Computed values

r²SCAN+rVV10 predicts that TlYO2Br2 (P21/m, monoclinic) has a formation energy from the elements of -1.94 eV atom⁻¹.
r2SCAN predicts that KLaTi2O6 (Cmcm, orthorhombic) has a crystal density of 4.79 g/cm3, a formation energy ΔE_cp relative to the most competing phases of 44 meV atom⁻¹ and an energy of cohesion of 6.43 eV atom⁻¹.
r2SCAN predicts that Na2MoO4 (Cmcm) has a formation energy from the elements of -2.20 eV atom⁻¹. Experiment gives Na2MoO4 (Fd-3m) a formation enthalpy of -1469 kJ/mol (298 K, Barin's thermochemical tables).
band-to-band tunnelling in the simulated diode, from HSE06-matched PBE bands predicts that a 1.1-micrometre layer of AlAs containing 1 × 10¹⁵ dopant atoms per cubic centimetre (remark: an upper limit) has a log₁₀ of the tunnelling current density J_t at the breakdown voltage of -20 A/cm².
HSE06, with the vacuum from r²SCAN predicts that a (100)-oriented surface of Si7P6S2 (P2/m, monoclinic) has an IP (HSE06) of 6.12 eV and a HSE06 electron affinity of 4.49 eV.
HSE06 gives Sc2SeS2 (C2/m, monoclinic) a calculated minimum vertical gap between the valence and conduction bands of 1.97 eV.
r2SCAN gives a (110)-oriented surface of B2 YAg a surface energy of 1.08 J/m2.
r²SCAN+rVV10 gives a (111)-oriented surface of Hf2TcPd (Fm-3m, cubic) a surface energy of 2.46 J/m2.
VASP (PBEsol, Makov-Payne) gives the Sn–O–La complex in polar HfO2 (3-fold coordinated O, Δμ(O) = −2 eV) (remark: Fermi level 2 eV below the conduction edge) a formation energy of the defect of 0.966 eV.
Our DFT code (PBEsol) gives Si: silicon with 1 B and 2 P added, and 2 Si removed, in charge state +1, structure eda850 an energy relative to the initial configuration of -0.05 eV.
r2SCAN predicts that LuYPt2 (Fm-3m) (no spin) has a formation energy from the elements of -1.30 eV atom⁻¹.
r2SCAN predicts that LiAlO2 (C2/c) has a crystal density of 3.51 g/cm3, a formation energy ΔE_cp relative to the most competing phases of 15 meV atom⁻¹ and an energy of cohesion of 5.67 eV atom⁻¹. Experimentally, LiAlO2 (phase not stated) has a density of 2.55 g/cm³.
r2SCAN predicts that low-temperature LaIr2Si2 has a crystal density of 10.90 g/cm3, a formation energy ΔE_cp relative to the most competing phases of -87 meV atom⁻¹, an energy of cohesion of 6.63 eV atom⁻¹ and a DOS at the Fermi level of 0.31 per eV per atom.
r²SCAN+rVV10 predicts that the (211) surface of AlF3 (Pm-3m) has a surface energy of 1.13 J/m2.
r2SCAN predicts that BaCo2Ge2 (I4/mmm, tetragonal) has a formation energy from the elements of -0.33 eV atom⁻¹.
r2SCAN predicts that PbHgTh2N2 (P4mm, tetragonal) has an average surface energy of the equilibrium crystal shape of 0.82 J/m2, a flatness of the equilibrium crystal shape of 1.13, an elongation of the equilibrium morphology of 1 and an E_f of a 5 nm nanoparticle of -1.169 eV atom⁻¹.
r2SCAN gives ScAl3SiC4 (P3m1, trigonal) a shear modulus of 149 GPa and a Young's modulus (Y) of 351 GPa.
r2SCAN predicts that umangite (Cu3Se2) has a crystal density of 6.68 g/cm3, a formation energy ΔE_cp relative to the most competing phases of -38 meV atom⁻¹, an energy of cohesion of 3.54 eV atom⁻¹ and a DOS at the Fermi level of 0.77 per eV per atom. When it is measured, the density is 6.604 g/cm³ (umangite, X-ray density).
r²SCAN+rVV10 gives matlockite-type SrBrF a formation energy from the elements of -3.43 eV atom⁻¹.
r2SCAN gives Ca2H3Br (P-3m1) a crystal density of 3.01 g/cm3 and a formation energy ΔE_cp relative to the most competing phases of 14 meV atom⁻¹.
r²SCAN+rVV10 predicts that ordered Mg0.5Cd0.5Cl2 (P2/m, monoclinic) has a calculated E_g of 4.54 eV.
r2SCAN gives SiSb (P63/mmc, hexagonal) a formation energy from the elements of 0.11 eV atom⁻¹.
r²SCAN+rVV10 predicts that Rb2PtBr4 (P4/mmm, tetragonal) has a magnetic moment per atom of 0.00 μ_B/atom.
band alignment in G0W0 (on r²SCAN's bands) gives a (010)-oriented surface of LiInF4 (Pbcn, orthorhombic) an ionization energy (G0W0) of 12.11 eV and a one-shot GW electron affinity at the most stable facet of 3.21 eV.